Within r²SCAN+rVV10, corrected for spin-orbit coupling, WOCl4 (I4, #79) is found to have an enthalpy of formation of -1.43 eV/atom. Experimentally, it has a formation enthalpy of -671.1 kJ/mol, or -1.159 eV/atom (298.15 K).
Within r²SCAN-L, cubic TiBr4 is found to have an enthalpy of formation of -1.32 eV/atom. As measured, it has a formation enthalpy of -616.5 kJ/mol (powder, 298.15 K, calorimetry of the direct reaction of titanium with bromine).
Within PBE+D3, Heusler Pd2ZrAl (Fm-3m) is found to have an enthalpy of formation of -0.81 eV/atom.
Within LAK, β-CrK2O4 is found to have an enthalpy of formation of -2.17 eV/atom. Experiment gives it a formation enthalpy of -1390.3 kJ/mol (orthorhombic, 298 K).